DFT results

rock-salt InSe (Fm3̄m), +3% strain along the [001] axis, no transverse cell relaxation; DFT (r2SCAN) (remark: without LO-TO splitting); maximum zone-center phonon frequency (no LO-TO splitting) 95 cm-1; vs experiment: unstrained InSe (γ (3R), R3m): highest zone-centre phonon = 225 cm⁻¹ (single crystal, A1 nonpolar mode, Raman scattering)
rhombohedral Mo₃W₄ (R3m); DFT (PBEsol); density of states within about 0.2 eV of the Fermi energy 0.511 states/eV per atom; G_Hill 146.3 GPa; polycrystalline Young's modulus (Hill) 378.6 GPa; elastic tensor component C11 493.4 GPa; elastic tensor component C12 202.9 GPa; elastic tensor component C13 218.2 GPa
orthorhombic Li₂SiSSe₂ (Cmc2₁); hybrid DFT (HSE06); calculated Eg 3.34 eV
tetragonal AlTiSe (P4/nmm); MACE-MPA-0 (machine-learned potential); E_f -0.67 eV/atom
trigonal AlGa₃N₃Sb (P3m1); hybrid DFT (HSE06); calculated Eg 0.00 eV
monoclinic Al₃Sc₃P₂O₆ (C2/m); WC (remark: doubtful: it includes the strain energy of another functional's geometry); E_f -2.40 eV/atom
cubic RbCs₂AsF₆ (Fm3̄m); DD-RSH-CAM; calculated lowest direct bandgap 8.380 eV
orthorhombic Hg₂Mn₅S₆Se (Imm2); hybrid DFT (HSE06) (remark: not the ground state); magnetization M 1.79 μ_B/atom
hexagonal Ru₃W (P6₃/mmc), lattice fixed to that of TaRu₃; DFT (r2SCAN); lowest Γ-point phonon frequency excluding acoustic modes (imaginary reported as negative) 77.70 cm-1
MgYAl (P63/mmc); DFT-LDA; volume 22.3 Å^3/atom
monoclinic InTl₂K₃O₆ (C2/m); DFT-LDA; calculated lowest direct bandgap 1.267 eV
orthorhombic WMo₂Ti₃Ge₂Si (Amm2); DFT (PBEsol); polycrystalline longitudinal elastic wave velocity vl 5.988 km/s; vt (polycrystal) 3.139 km/s; θD^el 422.6 K
trigonal Zn₂HgCd₃S₆ (P3m1); r2SCAN+D3(BJ); me* 0.15 mₑ
rhombohedral LaLiNCl (R3m); DFT (PBEsol); calculated density 4.154 g cm⁻³; mean nearest-neighbour distance 2.148 Å; cell length a 3.782 Å; unit-cell parameter c 18.91 Å; average nearest-neighbor distance at the 3-coordinate Cl site 2.464 Å
hexagonal NdCsS₂ (P6₃/mmc), biaxially strained by -1.5% in the (0001) plane; DFT (PBEsol); maximum site-projected spin moment 2.905 Bohr magnetons; strain energy 3.669 meV/atom; average of the two in-plane principal stresses (tension taken as positive) -1.247 GPa
tetragonal GaAlCs₂F₈ (I4/mmm); hybrid DFT (HSE06) (remark: doubtful: it includes the strain energy of another functional's geometry); energy relative to the composition-weighted average of CsAlF₄ and CsGaF₄ in their P4/mmm forms 0.425 meV/atom
orthorhombic Al₂AgPt₂Zr₃Mg (Amm2); PET-OMat-S (machine-learned potential); volume 18.6 Å^3/atom
tetragonal GaAlAu₂Mg₂ (P4̄m2); optB88-vdW; volume 20.2 Å^3/atom
tetragonal RhVNb₂ (P4/mmm); DFT (r2SCAN); volume 15.7 Å^3/atom
Sn3WSSe7 (Pm); DFT-LDA (remark: doubtful: it includes the strain energy of another functional's geometry); E_f -0.26 eV/atom
tetragonal CuAg (P4/nmm); DFT (r2SCAN); ρ0λ within the basal plane 7.508 10⁻¹⁶ Ω m²; ρλ product along [001] 9.125 10⁻¹⁶ Ω m²
tetragonal LiIr₃ (P4/mmm), lattice fixed to that of Ir₃Zn; DFT-LDA; mean magnitude of the group velocity on the Fermi surface 4.671 10⁵ m/s
rhombohedral W₂GaCuO₆ (R3), biaxially strained by +1.6% in the (0001) plane; hybrid DFT (HSE06); volume 10.7 Å^3/atom
tetragonal CoSi₂ (I4/mcm), pressurized to 6 GPa; DFT (PBEsol); volume 11.5 Å^3/atom; vs experiment: CoSi2 (Fm-3m) at ambient pressure: volume = 12.87 Å³/atom (diffraction)
orthorhombic GaZnAg₂ (Cmmm); hybrid DFT (HSE06) (remark: doubtful: it relaxed to a cell whose proportions differ from the given one's by over 8%); bulk modulus K 80 GPa
SrMg2F6 (P-31m); evGW0@r2SCAN; calculated lowest direct bandgap 12.05 eV
monoclinic LuHOSe (P2₁/m); DFT (PBEsol); volume 15.4 Å^3/atom
tetragonal AgCu₃ (I4/mmm); DFT (PBEsol); volume 12.7 Å^3/atom
hexagonal CdKSb (P6₃/mmc); PET-OMat-S (machine-learned potential); E_f -0.39 eV/atom
L12 Pt₃Mn (Pm3̄m), biaxially strained by +1.6% in the (110) plane; DFT (r2SCAN); lowest Γ-point phonon frequency excluding acoustic modes (imaginary reported as negative) 110.7 cm-1
rhombohedral HfGe₄SiN₈ (R3m); DFT (r2SCAN); calculated density 7.025 g cm⁻³; mean nearest-neighbour distance 1.894 Å; cell length a 5.888 Å; unit-cell parameter c 14.39 Å; average nearest-neighbor distance at the 6-coordinate Hf site 2.117 Å
Rb2InBi (Cmcm); SG4; E_f -0.13 eV/atom